Q: What does GW (G0W0 from PBE) give for SnI2 [R-3m] (on the lattice of PbI2)?
A: The theoretical lowest direct bandgap is 2.753 eV.
When SnI2 (layered 2H-PbI2 type (1T) monolayer, P-3m1) is measured, the band gap is 2.9 eV (monolayer, film, scanning tunnelling spectroscopy).

Task: estimate the optB88-vdW result for MoSeTe [P-3m1, #164].
Answer: average volume per atom 24.3 Å3/atom